First-principles data

With DFT-r2SCAN, we obtain for Hf2RuCu in P4/mmm an atomic volume of 17 Å^3/atom.

With MACE-MPA-0 (machine-learned potential), we obtain for K2Li4BiSb in Pmm2 (-1.5% strain applied along the [001] axis) an atomic volume of 29 Å^3/atom.

With PET-OMat-S (machine-learned potential), we obtain for ordered Mg0.25Cd0.75S0.25Te0.75 in R3m an atomic volume of 33 Å^3/atom.

Calculations on Ba2TiPdO6 in Fm-3m with DFT-PBEsol yield an atomic volume of 13 Å^3/atom.

Calculations on Ta7Pt in I4/mmm with DFT-r2SCAN yield an atomic volume of 17 Å^3/atom.

With DFT-PBEsol, we obtain for CoIr3Ge4 in Pm an atomic volume of 15 Å^3/atom.

Calculations on Cd3HgTl4Cl4 in I-42m (+1.2% biaxial strain in the (001) plane) with DFT-PBEsol yield an atomic volume of 28 Å^3/atom.

Calculations on Ag3GeS4 in I-42m with DFT-r2SCAN yield an atomic volume of 22 Å^3/atom.

Calculations on ScFBrI in R3m with rVV10 yield an atomic volume of 24 Å^3/atom.

With PET-OMat-S (machine-learned potential), we obtain for Os2O5 in C2/m an atomic volume of 13 Å^3/atom.

With AM05, we obtain for BaZnSbH in P3m1 an atomic volume of 23 Å^3/atom.

Calculations on ordered Sc0.25In0.25Al0.5N in Cm with DFT-PBEsol yield an atomic volume of 10 Å^3/atom.

Calculations on Sr8IrRu3 in Pm-3m with DFT-PBEsol yield an atomic volume of 30 Å^3/atom.

Calculations on beta-molybdenum monoboride (-1.6% (001) biaxial strain) with DFT-r2SCAN yield an atomic volume of 10 Å^3/atom. In the lab, unstrained MoB (I41/amd) shows a volume of 10.23 Å³/atom (diffraction).

With rev-vdW-DF2, we obtain for LuCu4In in F-43m an atomic volume of 15 Å^3/atom.

Calculations on MgCdSi2P4 in I-4 (-2.4% biaxial strain in the (001) plane) with PET-MAD-S 1.6 (machine-learned potential) yield an atomic volume of 21 Å^3/atom.

Calculations on Zr2AgAuZn2 in P-6m2 with DFT-HSE06 yield an atomic volume of 18 Å^3/atom.

With DFT-HSE06, we obtain for Sc3Pd2Ag in P4/mmm an atomic volume of 19 Å^3/atom.

With DFT-HSE06, we obtain for Ga2PSb in Pmc21 an atomic volume of 24 Å^3/atom.

Calculations on A15 V3Pd with vdW-DF-C09 yield an atomic volume of 13 Å^3/atom. When it is measured, the volume is 13.96 Å³/atom (diffraction).

Calculations on AgCuAl6 in Fm-3m with DFT-r2SCAN yield an atomic volume of 16 Å^3/atom.

Calculations on ordered Hg0.25Mg0.75Te0.75Se0.25 in R3m with MS0 yield an atomic volume of 32 Å^3/atom.

With LC-ωPBE, we obtain for ordered Cd0.8Zn0.2Te in I-4m2 an atomic volume of 32 Å^3/atom.

With CHGNet 0.3.0 (machine-learned potential), we obtain for Zn2Cd4SeTe5 in P3m1 (+1.5% (0001) biaxial strain) an atomic volume of 33 Å^3/atom.

Calculations on ordered BeSn0.5Ge0.5As2 in I-4 (-1% (001) biaxial strain) with PET-OMat-S (machine-learned potential) yield an atomic volume of 21 Å^3/atom.

With PET-MAD-S 1.6 (machine-learned potential), we obtain for La7In in Fm-3m (+4.5% strain applied along the [110] axis) (remark: doubtful: this method may have relaxed the cell to another structure than the given one) an atomic volume of 34 Å^3/atom.

Calculations on Sr2Cu2SSeF2 in P4mm with SevenNet-l3i5 (machine-learned potential) yield an atomic volume of 18 Å^3/atom.

Calculations on CsLiSO4 (lithium cesium sulfate) in F-43m with DFT-HSE06 yield an atomic volume of 17 Å^3/atom. When CsLiSO4 (Pnma) is measured, the volume is 16.25 Å³/atom (diffraction).

Calculations on Hf3S in R-3c with rev-vdW-DF2 yield an atomic volume of 21 Å^3/atom.

With r²SCAN+D3(BJ), we obtain for PtN2O2 in R-3m (3 GPa) an atomic volume of 12 Å^3/atom.

With EAM (force field), we obtain for Zr2PdPt3Al2 in P3m1 (remark: doubtful: it relaxed to a cell whose proportions differ from the given one's by over 8%) an atomic volume of 19 Å^3/atom.

Calculations on HfGeO4 (hafnium germanate) in I41/amd with DFT-PBEsol yield an atomic volume of 12 Å^3/atom. Experiment gives HfGeO4 (I41/a) a volume of 10.34 Å³/atom (diffraction).